At the LMBJ level, orthorhombic chromium ruthenium phosphide CrRuP in Pnma, No. 62 (at 7.5 gigapascals) shows a largest spin moment on one atom of 2.572 μB.
According to OFR2, rhombohedral Mg2Zr2Pt3 intermetallic in R-3m, No. 166 (remark: doubtful: it includes the strain energy of another functional's geometry) has a formation energy of -0.88 eV per atom.
Experimentally, unstrained Li2SrNb2O7 (I4/mmm) has a volume of 11.76 Å³/atom (diffraction). According to r²SCAN, Ruddlesden–Popper Li2SrNb2O7 in I4/mmm, No. 139 ((001) biaxial strain, ε = -0.5%) has a volume of 11.7 Å³ per atom.
As measured, MnCu4In (P63mc) has an ordered moment of 4.5 μB (for Mn, at 22 K, by neutron diffraction). At the r²SCAN level, MnCu4In in F-43m (spins up-up-down-down) shows a density of states within about 0.4 eV of the Fermi level of 0.399 states/eV per atom and a largest spin moment on one atom of 4.024 μB.
At the r²SCAN level, rhombohedral lithium scandium hafnium oxide LiScHf2O6 in R3, No. 146 (with the lattice vectors of LiScPb2O6) shows a mean electron effective mass of 1.89 electron masses.
Measurements on S (Fddd) at ambient pressure find a volume of 25.78 Å³/atom (diffraction). According to r2SCAN+rVV10, S in I4/mmm (at 1 GPa) has a volume of 21.3 Å³ per atom.
At the GGA-PBEsol level, orthorhombic Pd3Au2Al intermetallic in Cmmm, No. 65 ((001) biaxial strain, ε = -1%) shows a volume of 15.1 Å³ per atom.
At the GGA-PBEsol level, triclinic C6H14N2Te10 in P-1, No. 2 shows a mean electron effective mass of 0.48 electron masses.
According to PET-MAD-S 1.6 (machine-learned potential), monoclinic mercury tin sulfide Hg5Sn2S7 in C2/m, No. 12 (at 2 gigapascals) has a volume of 21.3 Å³ per atom.
At the MACE-MPA-0 (machine-learned potential) level, orthorhombic Zn5CdGeO8 in Immm, No. 71 shows a lowest optical phonon at the zone centre (negative if imaginary) of 55.91 cm⁻¹.
At the rev-vdW-DF2 level, monoclinic MoSn2S4Se2 in C2/m, No. 12 shows a density of states within about 0.2 eV of the Fermi level of 0.460 states/eV per atom, a spin polarisation near the Fermi level of 34.31 % and a largest spin moment on one atom of 0.644 μB.
According to GGA-PBEsol, CaTiGe2O7 in C2 (+1% biaxial strain in the (001) plane, other dimensions held) has an energy relative to the unstrained cell of 1.907 meV/atom and a mean in-plane stress, positive in tension of 2.818 GPa.
At the MEAM (force field) level, Fe3CoNi12 in P4/mmm shows a volume of 11.2 Å³ per atom.
At the r2SCAN0 level, orthorhombic BeCd3Se2Te2 in Pmm2, No. 25 (with the lattice vectors of BeZn3Se2Te2) shows a computed band gap of 3.01 eV.
According to PET-OMat-S (machine-learned potential), rhombohedral FeZnGe2O6 in R3, No. 146 has a shear modulus (Hill average) of 51.29 GPa, a Young's modulus (Hill average) of 138.7 GPa, an elastic constant C11 of 303.8 GPa, an elastic constant C12 of 134.8 GPa, an elastic constant C13 of 81.20 GPa and an elastic constant C33 of 228.7 GPa.
At the rev-vdW-DF2 level, rhombohedral graphite (C) (under uniaxial strain of -1% in the [0001] direction) shows an energy relative to the unstrained cell of 0.165 meV/atom and a uniaxial stress, positive in tension of -0.424 GPa.
According to HSE12s, C6H2Br2N2O in P212121 (at 2 GPa) has a mean electron effective mass of 2.85 electron masses.
At the GGA-PBEsol level, orthorhombic lutetium scandium aluminum nitride Lu3Sc3Al2N in Fmm2, No. 42 shows a volume of 20.2 Å³ per atom.
At the r²SCAN level, tetragonal MnFe3PtNi3 intermetallic in P-4m2, No. 115 shows a computed band gap of 0.00 eV.
According to GGA-PBEsol, tetragonal yttrium cobalt nickel silicide Y2CoNi4Si3 in P-4m2, No. 115 (at 2 gigapascals) has a volume of 14.2 Å³ per atom.
At the GGA-PBEsol level, rhombohedral FeMn3Ni3 intermetallic in R3m, No. 160 shows a volume of 10.3 Å³ per atom.
According to GGA-PBEsol, orthorhombic titanium bismuth antimonide Ti2BiSb3 in Fmm2, No. 42 has a density of states within about 0.2 eV of the Fermi level of 0.368 states/eV per atom.
At the DD-r2SCANH level, CaBi2SiO6 in R3 shows a computed band gap of 4.41 eV.
At the DD-PBE0 level, NaHf2N3 in P-3m1 shows a computed band gap of 2.87 eV.
At the r²SCAN level, orthorhombic CoIrAgCu intermetallic in Pmm2, No. 25 shows a density of states within about 0.2 eV of the Fermi level of 0.612 states/eV per atom, a mean Fermi velocity of 4.561 10⁵ m/s, a spin polarisation near the Fermi level of -23.25 %, a shear modulus (Hill average) of 52.09 GPa, a Young's modulus (Hill average) of 142.5 GPa and a largest spin moment on one atom of 2.100 μB.
At the GGA-PBEsol level, orthorhombic chromium titanium bromide CrTiBr5 in Immm, No. 71 shows a density of states within about 0.2 eV of the Fermi level of 0.525 states/eV per atom, a spin polarisation near the Fermi level of 96.31 % and a largest spin moment on one atom of 3.753 μB.
According to HSEsol, trigonal sodium thorium phosphide Na2ThP2 in P-3m1, No. 164 has a bulk modulus of 52 GPa.
At the HSE level, Ag2In3Bi in Fmm2 shows a lowest optical phonon at the zone centre (negative if imaginary) of 43.94 cm⁻¹.
At the EAM (force field) level, Ag2Ni5 in I4/mmm shows a volume of 12.9 Å³ per atom.
According to r²SCAN, orthorhombic Cu2ZnSiTe4 in Ama2, No. 40 has a median energy of the optical transitions of 3.633 eV and an energy relative to the I-42m order of 3.580 meV/atom.
According to GGA-PBEsol, tetragonal Rh5CuGa4 intermetallic in P4/mmm, No. 123 has a volume of 13.4 Å³ per atom.
According to PET-MAD-S 1.6 (machine-learned potential), hexagonal cadmium platinum gallium germanide Cd3PtGa3Ge2 in P-62m, No. 189 (remark: without LO-TO splitting) has a highest zone-center phonon frequency of 166 cm⁻¹.